First-principles data

Within PBE, the ordered In0.2Ga0.4Al0.4Sb (100) surface (Imm2) (4.5 Å thin film) is found to have an average nearest-neighbor distance ⟨d_NN⟩ of 2.661 angstrom, a film thickness t from the outermost nuclear positions of 3.006 angstrom and a min. internuclear distance of 2.637 angstrom.
Within r2SCAN+D3(BJ), ordered InTe0.5Se0.5 (R3m) is found to have a lowest zone-center optical phonon frequency (negative if imaginary) of 37.22 cm-1.
Within LDA, a sheet of 1T-NbSe2 (P-3m1) (1 layer) is found to have a density of states N(E) averaged over approximately E_F ± 0.2 eV of 0.695 states/eV per atom.
Within r²SCAN, ordered AlP0.25Sb0.75 (Pmm2) is found to have an atomic volume of 27.0 A^3/atom.
The (001) facet of tantalum niobium germanide Ta2NbGe6 (C222) (13.6 Å thin film) was studied in LDA, where its density of states N(E) averaged over approximately E_F ± 0.2 eV equals 0.650 states/eV per atom.
Within PBEsol, F substituting for O in Ba2LaTaO6 (R-3) (4.17% F) is found to have a unit-cell parameter a of 6.130 angstrom, a unit-cell edge length c of 14.84 angstrom, an average distance from the dopant site to its nearest neighbor of 2.235 angstrom and a volume change per atom of 0.425 %.
the intermetallic Fe2CoPt (001) surface (Cmcm) (8.1 Å thin film) was studied in WC (remark: doubtful: it includes the strain energy of another functional's geometry), where its surface energy γ equals 2.25 J/m^2.
In the lab, TiO2 (phase not stated) shows an ionisation energy of 7.3 eV. Within PBEsol, the (010) facet of titanium oxide TiO2 (Pnma) (3.7 Å thin film) is found to have a VBM depth below vacuum of 7.86 eV.
Within AM05+U, anti-CdI2-type Ti2O (P-3m1) is found to have a calculated E_gap of 0.00 eV.
Within PBE, a neutral La vacancy in La2Al2I (P63/mmc) (30-atom cell) is found to have a density of states N(E) averaged over approximately E_F ± 0.4 eV of 0.507 states/eV per atom.
Within HSE06@PBE, the ordered Sr0.5Ca0.5Te (110) surface (P4/mmm) (16.2 Å thin film) is found to have an electron affinity (EA) of 2.37 eV.
Experimentally, C (graphene, P63/mmc) has a work function of 4.6 eV (monolayer). A sheet of rhombohedral graphite (C) (R-3m) (3 layers) was studied in HSE06 (remark: doubtful), where its work function Φ equals 4.34 eV.
Within PBE, the (010) facet of lanthanum copper indium oxide LaCu2InO4 (C2/m) (3.6 Å thin film) is found to have an average nearest-neighbor distance ⟨d_NN⟩ of 1.902 angstrom, a film thickness t from the outermost nuclear positions of 2.075 angstrom and a min. internuclear distance of 1.807 angstrom.
Within PBE, intermetallic TiNiCu (I4mm) is found to have a density of states N(E) averaged over approximately E_F ± 0.2 eV of 0.488 states/eV per atom and a mean Fermi speed of 3.480 10⁵ m/s.
Within PBEsol+U, the (010) facet of tungsten titanium iridium oxide WTiIr2O8 (Immm) (9.7 Å thin film) is found to have a density of states N(E) averaged over approximately E_F ± 0.2 eV of 0.680 states/eV per atom.
Within r2SCAN+D3(BJ)+SOC, a (100) film of Te (~11 Å thick, outermost Te replaced by Se) is found to have a work function Φ of 5.09 eV.
A neutral vacant tungsten site (next to 4 S and 2 Se) in a sheet of W3S5Se (cell size N_atoms = 27) was studied in PBE (remark: doubtful: the moment doesn't fit the electron count, so bands are partly filled on this k-mesh), where its M_tot per cell equals 1.556 Bohr magnetons and its maximum spin magnetic moment on a single atom equals 0.178 Bohr magnetons.
Within PBEsol, the (11-20) facet of lithium zinc antimonide LiZnSb (P63mc) (6.5 Å thin film) (remark: doubtful: it includes the strain energy of another functional's geometry) is found to have a surface energy γ of 0.54 J/m^2.
Within r²SCAN, substitutional silicon on the boron site in dolomite-type MgB2SnO6 (25% Si substitution) (remark: doubtful) is found to have a M_tot per cell of 0.438 Bohr magnetons and a maximum spin magnetic moment on a single atom of 0.178 Bohr magnetons.
the intermetallic FeMn (110) surface (Pm-3m) (5.9 Å thin film) was studied in PBEsol, where its net magnetization equals 1.66 μ_B/atom.
Substitutional cobalt on the copper site in intermetallic Al2Cu (P-3m1) (substitution level 1/9) was studied in TPSS (remark: doubtful), where its density of states N(E) averaged over approximately E_F ± 0.4 eV equals 0.308 states/eV per atom.
A neutral vacant selenium site in CuGaSSe (I212121) (supercell size: 32 atoms, reference: pure elements) was studied in AM05 (remark: doubtful: it includes the strain energy of another functional's geometry), where its ΔE_f equals 2.67 eV.
Within LDA, a neutral C vacancy in VBC (P-6m2) (36-atom cell) is found to have an average outward movement of the atoms coordinating the defect site of 0.003 angstrom and a greatest distance moved by any host atom of 0.176 angstrom.
Experimentally, Rb2PtI6 (Fm-3m) has an optical gap of 1.33 eV (powder). Within GLLB-SC, vacancy-ordered double perovskite Rb2PtI6 is found to have a calculated E_gap of 0.91 eV.